ordered LuIn0.5Ga0.5N2 (space group Amm2, no. 38) was studied in mBEEF, where its calculated band gap equals 1.2 eV. Within r2SCAN, AgPtSb (space group F-43m, no. 216) (at the lattice parameters of CuPtSb) is found to have a calculated band gap of 0.0 eV. Within HSEsol, Mo6SiAs (space group Pm-3, no. 200) is found to have a calculated band gap of 0.0 eV. Within PBEsol, BaMoF6 (space group R-3, no. 148) is found to have a calculated band gap of 0.0 eV. ordered SnSSe0.5Te0.5 (space group P3m1, no. 156) (-1% uniaxial strain parallel to [1-100]) was studied in HSE06+D3(BJ), where its calculated band gap equals 0.0 eV. Within LAK, ordered Cd0.25Zn0.75S0.75Te0.25 (space group P3m1, no. 156) is found to have a calculated band gap of 0.9 eV. Within HSE06, HfPd5Zn (space group P4/mmm, no. 123) is found to have a calculated band gap of 0.0 eV. Experimentally, HgS (P3121) has a band gap of 2.0 eV (red form). Within mBJ, wurtzite HgS (space group P63mc) is found to have a calculated band gap of 0.7 eV. In the lab, Ga0.4Al0.6N (alloy, wurtzite, P63mc) shows a band gap of 4.72 eV (film, 295 K, optical transmission). ordered Ga0.4Al0.6N (space group Imm2, no. 44) (at 5 GPa) was studied in r2SCAN, where its calculated band gap equals 3.8 eV. Mn2AlPb (space group I4mm, no. 107) (at the lattice parameters of Mn2AlGe) was studied in OFR2, where its calculated band gap equals 0.0 eV. Ba2BN2Br (space group R-3m) (on the lattice of Ba2BN2Cl) was studied in HSE06, where its calculated band gap equals 3.2 eV. SbScSe2Te (space group Cm, no. 8) was studied in HSE12, where its calculated band gap equals 1.3 eV. Within r2SCAN+D3(BJ), ordered Hg0.2Zn0.8S0.2Te0.8 (space group R3m, no. 160) is found to have a calculated band gap of 0.3 eV. Ga2Al2PN3 (space group R3m, no. 160) was studied in HSE12s, where its calculated band gap equals 0.0 eV. YZrIn4 (space group F-43m, no. 216) was studied in AM05, where its calculated band gap equals 0.0 eV. Within HSE06, Sc3Ru2Pt (space group Cmmm, no. 65) (at the lattice parameters of Sc3Ru2Ni) is found to have a calculated band gap of 0.0 eV. InGa2AsBi2 (space group I-4m2, no. 119) was studied in PBEsol, where its calculated band gap equals 0.0 eV. NaAg3SnSe4 (space group P-43m, no. 215) was studied in HISS, where its calculated band gap equals 1.6 eV. Ca2SbBr (space group R-3m, no. 166) was studied in PBE0, where its calculated band gap equals 2.2 eV. Y3Rh2Ag (space group P4/mmm) was studied in PBEsol+DMFT, where its calculated band gap equals 0.0 eV. L12 NbCo3 was studied in r2SCAN, where its calculated band gap equals 0.0 eV. Within HSE06, Ga2GeSe (space group I-42d) (at 4 GPa) is found to have a calculated band gap of 1.5 eV. Within HSE06, BaAgCuZn (space group R3m, no. 160) is found to have a calculated band gap of 0.0 eV. When Ga2Te5 (I4/m) is measured, the smallest direct gap is 1.36 eV (film, optical absorption corrected for scattering). Within revM06, Ga2Te5 (space group I4/m) is found to have a calculated band gap of 3.1 eV. BrCl (bromine(I) chloride) (space group Cm, no. 8) was studied in HSE06+D3(BJ), where its calculated band gap equals 3.7 eV. BaCdS2 (space group R-3m, no. 166) was studied in HSE06, where its calculated band gap equals 3.2 eV. Within HSE06+D3(BJ), C6N6O3 (space group P63/m) (at 4 GPa) is found to have a calculated band gap of 3.2 eV. In experiments on Y2O3 (Ia-3), the band gap is 5.6 eV (approximate value). Y2O3 (yttrium(III) oxide) (space group Pbcn, no. 60) was studied in MS1, where its calculated band gap equals 4.9 eV. Within HISS, VPtAl (space group F-43m, no. 216) is found to have a calculated band gap of 1.5 eV. Experiment gives In0.5Al0.5N (alloy, wurtzite, P63mc) an optical gap of 2.56 eV (film, sputtered on sapphire, degenerate n-type 10^20-10^21 cm-3, Burstein-Moss shifted). ordered In0.5Al0.5N (space group Pmn21, no. 31) (-1.6% uniaxial strain parallel to [010]) was studied in optB86b-vdW, where its calculated band gap equals 1.2 eV. Experiment gives GaAs0.6P0.4 (alloy, F-43m) a band gap of 1.91 eV (300 K). Within mBJ, Ga5P2As3 (space group I-4m2) is found to have a calculated band gap of 2.0 eV. Ru2Si (space group P-62m, no. 189) (at the lattice parameters of Pd2Si) was studied in PBEsol, where its calculated band gap equals 0.0 eV.